Simulation summary

Compound; Space group; Case; Theory; Remark; Calculated band gap [eV]; observed
γ-In2Se3; -; -; r²SCANh; -; 2.11; band gap 1.81 eV (γ)
NaO4; P2/m; -; HSE06; -; 1.57; -
BaF4Mg; Cmcm; -; HSE06; -; 9.54; BaF4Mg (Cmc21): optical gap 9.5 eV (absorption onset from transmission and excitation spectra)
CaTe4Tm2; P2/m; -; HSE06; 4f levels left out; 1.22; -
MoTe; P63/m; -; r²SCAN+rVV10; -; 0.00; -
Ag5Au3S4; P1; -; DD-r²SCANH with spin-orbit coupling; -; 1.96; -
BiO6Ti2; P-31m; -; r²SCAN; -; 0.73; -
As5Ca2Rb; Cmc21; -; HSE06; -; 1.09; -
AgSn7Ge16O48; C2; -; HSE06; -; 1.78; -
Ag2HgSSe3Si; Cm; -; r²SCAN; -; 0.53; -
Be4LiP3; R-3m; -; GW (G₀W₀@r²SCAN); -; 1.75; -
As3PSi2Zn2; C2; -; r²SCAN+rVV10; -; 1.36; -
InS3Sc; Cmc21; -; HSE06; -; 2.98; -
Mg2S3Zn; Cmc21; -; HSE06; -; 4.19; -
Cd8Mg8SSe7Te8; P1; -; HSEsol; -; 1.76; -
Cu3TbTe3; R-3; -; r²SCAN+rVV10; 4f levels left out; 0.78; -
NbPb23Sn8Te32; Cm; -; r²SCAN+rVV10; -; 0.00; -
chalcopyrite AlCuSe2; -; -; an optimally tuned hybrid with spin-orbit coupling; -; 2.61; band gap 2.67 eV (direct)
AgInTe2; I-42d; non-spin-polarized; HSE06; -; 0.99; AgInTe2 (chalcopyrite, I-42d): band gap 0.96 eV
GeZr2; I4/mcm; -; LDA; -; 0.00; -
Ca7Ni12MnO32; Cm; -; HSE06; -; 1.88; -
Ag8GeAs7Se16; P-1; -; r²SCANh; -; 0.00; -
BiInS3; Pnma; -; HSE06 with spin-orbit coupling; -; 1.74; BiInS3 (Pnma): band gap 1.3 eV (film, 500 nm, optical absorption)
La2O4Zn; P42/ncm; -; HSE06; -; 3.14; -